DFT results

Calculations on GeSb₂S₂Te₂ in R3m, #160 (+1% biaxial strain in the (0001) plane) with DFT-LDA yield a hole effective mass (harmonic mean over directions) of 0.300 m_0, a strain energy Es of 1.453 meV per atom and a mean in-plane stress σ∥ (positive = tensile) of 0.939 GPa. With MACE-MPA-0 (machine-learned potential), we obtain for CuCl in Fm-3m an energy difference ΔE with respect to the wurtzite phase of 178.1 meV per atom. Calculations on Ti3Mo3Co7 in R3m with r2SCAN meta-GGA yield a cell volume per atom of 12 Å³ per atom. With CHGNet 0.3.0 (machine-learned potential), we obtain for MnFePtCo in P4mm, #99 (-3% uniaxial strain along [001]) a cell volume per atom of 13 Å³ per atom. Calculations on a sheet of InS with DFT (PBEsol) yield an ionisation energy of 6.4 eV. With PBE+D3(BJ), we obtain for MoSeTe in P-6m2, #187 (+2.25% uniaxial strain along [1-100]) (remark: without LO-TO splitting) a top zone-centre optical mode of 334 1/cm. Calculations on strontium germanate in R32, #155 (at 20 GPa) with DFT (PBE) yield a cell volume per atom of 12 Å³ per atom. Measurements on SrGeO3 (C2/c) at ambient pressure find a volume of 15.91 Å³/atom (293 K, diffraction). With DFT (PBEsol), we obtain for TaVO₄ in P-42₁m, #113 (spins alternating (100) planes) a maximum site-projected spin moment of 1.509 Bohr magnetons and an energy relative to the solution obtained from ferromagnetic initial spins of 171.3 meV per V atom. Calculations on Sr₂ZrSnO₆ in Amm2, #38 with rigid-ion Morse (force field) (remark: doubtful) yield a K0 of 168 GPa. With PBEsol+U, we obtain for Hf₂ZrGeO₈ in Cm, #8 (remark: doubtful) a hole effective mass (harmonic mean over directions) of 5.222 m_0. With DFT (PBE), we obtain for CrZr₂N₃ in I4/mmm, #139 a magnetization M of 0.4 μB per atom. With r2SCAN meta-GGA, we obtain for Ta₄NbC₅ in I4/mmm, #139 a density of states N(E) averaged over approximately EF ± 0.2 eV of 0.309 states/eV per atom. With r2SCAN meta-GGA, we obtain for hafnium disulphide in P4₂/nmc, #137 a cell volume per atom of 20 Å³ per atom. With DFT-LDA, we obtain for PbBrI in P3m1 (-0.8% biaxial strain in the (0001) plane) a strain energy Es of 0.432 meV per atom and a mean in-plane stress σ∥ (positive = tensile) of -0.257 GPa. Calculations on Fe2CoNi in P4/mmm (-2% biaxial strain in the (001) plane) with EAM (force field) yield a cell volume per atom of 11 Å³ per atom. With PET-MAD-S 1.6 (machine-learned potential), we obtain for alpha-pentatantalum trisilicide (+0.5% biaxial strain in the (110) plane) a strain energy Es of 0.894 meV per atom and a mean in-plane stress σ∥ (positive = tensile) of 1.877 GPa. With MACE-MPA-0 (machine-learned potential), we obtain for CoNiSi4 in R-3m (+1% uniaxial strain along [11-20]) a cell volume per atom of 13 Å³ per atom. Calculations on NbW₂Mo in P4mm, #99 with PET-OMat-S (machine-learned potential) yield a cell volume per atom of 17 Å³ per atom. Calculations on W₃SnS₆Se₂ in Pm, #6 with rev-vdW-DF2 yield a calculated band gap Eg of 0.0 eV. Calculations on Mn3RhN in Pm-3m (at 12 GPa) with DFT-LDA yield an a of 3.638 Å, a density ρ of 9.714 g/cc, a mean nearest-neighbor separation of 1.970 Å, a shortest center-to-vertex distance in the Mn coordination polyhedron of 1.819 Å, a longest center-to-vertex distance in the Mn coordination polyhedron of 1.819 Å and a ΔV/V of -3.216 %. With PET-OMat-S+D3(BJ) (machine-learned potential), we obtain for W₄SSe₆Te in Cm, #8 (-2.25% biaxial strain in the (100) plane) a strain energy Es of 14.25 meV per atom and a mean in-plane stress σ∥ (positive = tensile) of -5.186 GPa. Calculations on VRh₃Co₃As₄ in P-6m2, #187 with DFT (PBE) yield an E_form of -0.3 eV atom⁻¹. Calculations on Ag₅AuIn₂ in C222, #21 (+1.6% uniaxial strain along [010]) with DFT (PBEsol) (remark: doubtful: the k-mesh, or the interpolation on it, may be too coarse) yield a density of states N(E) averaged over approximately EF ± 0.2 eV of 0.290 states/eV per atom. With MACE-MPA-0 (machine-learned potential), we obtain for TiNiSi₄ in Amm2, #38 an E_form of -0.3 eV atom⁻¹. Calculations on SnSiO₄ in P2, #3 (+1% uniaxial strain along [010]) with mBJ yield a CBM effective mass of 0.66 m_0. With SevenNet-l3i5+D3(BJ) (machine-learned potential), we obtain for In₆GaAlN₈ in Pm, #6 (-1% biaxial strain in the (001) plane) a strain energy Es of 2.461 meV per atom and a mean in-plane stress σ∥ (positive = tensile) of -2.750 GPa. Calculations on WSSe in P-3m1 (+1.5% biaxial strain in the (0001) plane) with HSE06@PBE yield a calculated smallest direct gap of 2.011 eV. In experiments on WSSe (alloy, P63/mmc), the optical gap is 1.77 eV (1 layer, micro-photoluminescence peak). Calculations on Ba4MoMn3O12 in Im-3m with PBE+U yield an a of 8.090 Å. Calculations on WPt in Pmma, #51 (-3% biaxial strain in the (100) plane) with r2SCAN meta-GGA yield an a of 4.570 Å, a lattice parameter b of 2.659 Å, a lattice constant c of 4.825 Å, a density ρ of 21.46 g/cc, a mean nearest-neighbor separation of 2.659 Å and a shortest center-to-vertex distance in the Pt coordination polyhedron of 2.659 Å. With DFT (PBEsol), we obtain for Mg₂ZnSi₂ in P2/c, #13 a cell volume per atom of 19 Å³ per atom. With DFT (PBE), we obtain for K₂CoNiF₆ in P4/mmm, #123 (remark: doubtful: a missing or small moment may come from starting with too little spin, or none) a calculated band gap Eg of 0.0 eV. Calculations on Li₂Cd₂NAs in R3m, #160 with PET-OMat-S (machine-learned potential) (remark: without LO-TO splitting) yield a top zone-centre optical mode of 402 1/cm.